Calculated properties

hexagonal In5Sr (P6/mmm, #191), (10-10) surface plane, slab thickness = 9.0 Å
functional: hybrid DFT (HSE06)
computed E_g: 0.0 eV

MoNi2 (I4/mmm), (001) surface, 21.5 Å film
functional: DFT (LDA)
WF: 4.6 eV

cubic AsMn2V (Fm-3m, #225), (110) surface plane, slab thickness = 16.0 Å
functional: DFT-PBEsol
remark: doubtful
nearest-neighbor distance averaged over all atoms: 2.416 Å
film thickness t from the outermost nuclear positions: 14.39 Å
shortest nearest-neighbor distance: 2.364 Å

tetragonal BaIn2Te4 (P4/nbm, #125), (101) surface plane, slab thickness = 8.1 Å
functional: hybrid DFT (HSE06)
VBM depth below vacuum: 5.7 eV

tetragonal Co3ScTi2 (P4/mmm, #123)
functional: DFT (r2SCAN)
density of electronic states g(E) within roughly 0.4 eV on either side of the Fermi level: 0.440 states/eV per atom
spin polarisation near the Fermi level: 65.16 %
largest atomic spin magnetic moment: 1.310 μ_B

monoclinic BiLuO4 (P2/c, #13), (001) surface plane, slab thickness = 10.8 Å
functional: DFT-PBEsol
surface formation energy: 1.2 J/m^2

rhombohedral BaTiO3 (R3m)
functional: DFT (r2SCAN)
bulk modulus K: 115 GPa
experiment: bulk modulus = 124 GPa (rhombohedral perovskite, 175 K, high-pressure neutron powder diffraction)

orthorhombic CLaNi2Sb (Cmcm, #63)
functional: r²SCAN+rVV10
ΔH_f: -0.4 eV per atom

Ti2InGa (P4/mmm), neutral Ti vacancy, 32-atom cell
functional: r²SCAN+D3(BJ)-ATM
density of electronic states g(E) within roughly 0.4 eV on either side of the Fermi level: 0.708 states/eV per atom

orthorhombic cobalt sulfate (Pnma, #62), neutral sulfur-site vacancy, calculated in a cell of 48 atoms
functional: r²SCAN+rVV10
remark: not the ground state
M_tot per cell: 26 μ_B
largest atomic spin magnetic moment: 2.697 μ_B

rhombohedral NOZr6 (R-3, #148), neutral oxygen-site vacancy, 32-atom host supercell, chemical potentials taken from the elemental phases
functional: BLYP
remark: doubtful: it includes the strain energy of another functional's geometry
E_f: 5.8 eV

trigonal Ba5Co5O14 (P-3m1, #164), hafnium incorporated on the barium sublattice (6-fold site), sublattice concentration 1/5
functional: DFT (r2SCAN)
mean dopant–neighbour distance over the 6 closest atoms: 2.134 Å
change in cell volume per atom: -7.200 %

MoAs (P3m1), neutral Mo interstitial, 36-atom cell, As-rich
functional: hybrid DFT (HSE06)
remark: doubtful: it includes the strain energy of another functional's geometry
E_f: 6.5 eV

rhombohedral CaGa4Pd2Ru (R-3m, #166), neutral calcium-site vacancy, calculated in a cell of 32 atoms
functional: DFT (LDA)
density of electronic states g(E) within roughly 0.4 eV on either side of the Fermi level: 0.413 states/eV per atom

monoclinic Cu2O4Zn (C2/c, #15)
functional: hybrid DFT (HSE06)
computed largest energy gap near the Fermi level: 1.926 eV
computed occupied-unoccupied gap: 1.926 eV

rhombohedral CGe5Si4 (R3m, #160)
functional: hybrid DFT (HSE06)
density of electronic states g(E) within roughly 0.2 eV on either side of the Fermi level: 0.030 states/eV per atom